Simulation summary

CuPt-ordered Ga₀.₅Al₀.₅As by PET-OMat-S+D3(BJ) (machine-learned potential) -> volume per atom 22.9 Å^3/atom
rhombohedral Al2 Cu5 Ni1 (space group R3̄m), -3% equibiaxial strain in (112̄0) by WC -> volume per atom 11.4 Å^3/atom
L11 NiCu (space group R-3m), at 4.5 GPa by PBEsol -> volume per atom 10.5 Å^3/atom
AlBP2 (space group P-6m2) by PBE+D3(BJ) -> E_f 0.08 eV per atom
tetragonal Nb4 Ru7 Ta3 (space group P4mm), +2.25% equibiaxial strain in (001) by PBE -> (001) out-of-plane strain -2.785 %
orthorhombic Hg1 S1 Te3 Zn3 (space group Pmm2) by r2SCAN+SOC (remark: doubtful: it includes the strain energy of another functional's geometry) -> E_f -0.51 eV per atom
cubic palladium diselenide (space group Pa3̄) by RPBE (remark: doubtful: it includes the strain energy of another functional's geometry) -> E_f -0.15 eV per atom
WC-type vanadium mononitride (space group P6̄m2) by PBE -> volume per atom 8.6 Å^3/atom; vs observed: VN (Fm-3m): volume 8.77 Å³/atom (diffraction)
Mo2SiGe3 (space group Pm), at 10 GPa by r2SCAN -> cell parameter a 6.164 Å, b-axis length 3.368 Å, c 8.417 Å, calculated density 8.323 g/cm³, nearest-neighbor distance averaged over all atoms 2.524 Å, minimum distance from Ge to its nearest neighbors 2.455 Å
orthorhombic Co1 Cu1 Ge2 (space group Pnnm) by PET-OMat-S (machine-learned potential) -> E_f -0.05 eV per atom
rhombohedral Al1 Cu1 (space group R3̄m), -2% equibiaxial strain in (0001) by MACE-MPA-0 (machine-learned potential) -> E(ε) − E(0) 7.088 meV per atom, ⟨σ∥⟩ (tension positive) -4.365 GPa
rhombohedral cadmium hexafluorozirconate (space group R3̄m) by SevenNet-l3i5 (machine-learned potential) -> minimum optical phonon frequency ω_min at the Γ point (imaginary modes negative) -143.0 cm^-1